formula; space group; case; theory; remark; result; expt.
MnPd2Pt9; P4/mmm; -; HSE06; -; "electronic DOS in a window of about ±0.4 eV centered on the Fermi energy 0.586 states/eV per atom; spin polarization P close to the Fermi level -28.24 %; highest spin moment of any atom 4.353 μ_B"; -
tetragonal Co-Ru compound Co4Ru5; I4/mmm, no. 139; uniaxial strain ε = +1% along [110]; PET-MAD-S 1.6 (machine-learned potential); -; "strain energy 1.074 meV/atom; σ_uniaxial (tensile > 0) 2.916 GPa"; -
CdClI; P21/m; -; HSE06+D3; -; "minimum distance from Cd to its nearest neighbors 2.648 angstrom; largest Cd–ligand distance in the first coordination shell 2.985 angstrom"; -
orthorhombic Co-Cu compound Co5Cu7; Cmmm, no. 65; -; SevenNet-l3i5 (machine-learned potential); -; volume 11.5 Å³ per atom; -
tetragonal V-Mo-Ni compound V2MoNi; P4/mmm, no. 123; 3 GPa; PBEsol; -; electronic DOS in a window of about ±0.2 eV centered on the Fermi energy 1.250 states/eV per atom; -
orthorhombic Sr2LiAgIn4Pb2; Amm2, no. 38; -; HSE03; -; volume 28.0 Å³ per atom; -
PbGe2S3; P21/m; -; vdW-DF2; doubtful: it includes the strain energy of another functional's geometry; formation energy per atom -0.31 eV per atom; -
T1-Mo5Si3; -; uniaxial strain ε = +1.5% along [110]; r2SCAN; -; "electronic DOS in a window of about ±0.4 eV centered on the Fermi energy 0.611 states/eV per atom; strain energy 3.591 meV/atom; σ_uniaxial (tensile > 0) 5.435 GPa"; -
monoclinic Hg2Mg2S3Te; Cm, no. 8; -; r2SCAN; -; "photon energy at which the absorption coefficient reaches 10 μm⁻¹ 2.227 eV; reflectance R at λ = 589 nm 22.47 %; real part of the complex refractive index at 589 nm 2.735; extinction coefficient κ (λ = 589 nm) 0.399; real part of the complex refractive index at 193 nm 2.239; extinction coefficient κ (λ = 193 nm) 1.541"; -
cubic Ag-Pd-Sn compound AgPd4Sn; F-43m, no. 216; -; r2SCAN; -; lowest Γ-point phonon frequency excluding acoustic modes (imaginary reported as negative) -65.06 cm⁻¹; -
monoclinic barium copper silver oxide Ba2CuAg3O4; C2/m, no. 12; ε_biax = +2.4% in the (001) plane, all other strains zero; r2SCAN; -; "average nearest-neighbour interatomic distance 2.125 angstrom; minimum distance from Ba to its nearest neighbors 2.626 angstrom; largest Ba–ligand distance in the first coordination shell 3.039 angstrom"; -
monoclinic C4Te6; P2_1/c, no. 14; -; rVV10; without LO-TO splitting; highest phonon wavenumber at q = 0 (without LO–TO splitting) 1379 cm⁻¹; -
monoclinic TcOF4; C2/c, no. 15; -; rVV10; doubtful: two programs disagree under rVV10; formation energy per atom -2.03 eV per atom; -
trigonal magnesium beryllium cadmium selenide MgBeCd4Se6; P3m1, no. 156; -; SCAN+rVV10; -; electron band mass 0.13 m₀; -
orthorhombic calcium tantalum oxide Ca2TaO3; Immm, no. 71; 8 GPa; HSE06; -; calculated energy gap 0.00 eV; -
triclinic In5As2P2Sb; P1, no. 1; P1 ordered phase, 44% dissimilar pairs; r2SCAN; -; volume 28.5 Å³ per atom; -
monoclinic NbNO2F6; C2/m, no. 12; 1.5 GPa; DD-RSH-CAM; -; calculated E_g^dir 10.04 eV; -
rhombohedral In2Al5As6Sb; R3m, no. 160; uniaxial strain ε = -0.75% along [1-100]; r2SCAN; -; volume 25.1 Å³ per atom; -
BaIn2; P6/mmm; -; WC; -; calculated energy gap 0.00 eV; -
rhombohedral Ag-Cu compound Ag7Cu; R-3m, no. 166; ε_biax = -3% in the (0001) plane, all other strains zero; r2SCAN; doubtful; strain energy 26.49 meV/atom; -
cubic Xe; Im-3m, no. 229; shear strain of +3.6% between the [001] and [110] directions; DSH; -; calculated E_g^dir 10.25 eV; unstrained Xe (Fm-3m): band gap = 9.33 eV (limit of the j=3/2 exciton series)
tetragonal strontium copper zinc arsenide SrCuZnAs2; I-4m2, no. 119; -; PET-MAD-S 1.6 (machine-learned potential); -; formation energy per atom -0.66 eV per atom; -
NaTl2TaSe4; I-42m; -; GAM; -; volume 33.3 Å³ per atom; -
hexagonal calcium rhodium germanide CaRh3Ge2; P6/mmm, no. 191; uniaxial strain ε = -1% along [0001]; HSE06; doubtful: differences from other cells or methods may come from unequal k-meshes, smearings or other settings; electronic DOS in a window of about ±0.2 eV centered on the Fermi energy 0.293 states/eV per atom; -
orthorhombic Ta-Cr-Mn compound Ta5CrMn6; Immm, no. 71; -; SCAN+rVV10; -; electronic DOS in a window of about ±0.4 eV centered on the Fermi energy 0.545 states/eV per atom; -
rhombohedral SiCl3; R-3, no. 148; shear strain of +1.5% between the [1-100] and [11-20] directions; DD-r2SCANH; doubtful: the k-points may have missed a band edge, or a crossing of bands; calculated energy gap 8.53 eV; -
monoclinic C5H11NO2; P2_1/c, no. 14; -; optB88-vdW; -; electron band mass 4.72 m₀; -
Pt10CuNi; P2/m; -; PBEsol; -; formation energy per atom 0.01 eV per atom; -
monoclinic CdGa4Sb4Se; Cm, no. 8; -; PBEsol+D3; -; calculated energy gap 0.00 eV; -
rhombohedral HgAsP; R3m, no. 160; -; r2SCAN; -; volume 26.0 Å³ per atom; -
trigonal scandium titanium tin nitride Sc3TiSn2N2; P3m1, no. 156; -; PBEsol; -; formation energy per atom -1.37 eV per atom; -
tetragonal cesium scandium chloride Cs2ScCl5; P4/mmm, no. 123; -; PET-OMAD-S (machine-learned potential); without LO-TO splitting; highest phonon wavenumber at q = 0 (without LO–TO splitting) 312 cm⁻¹; -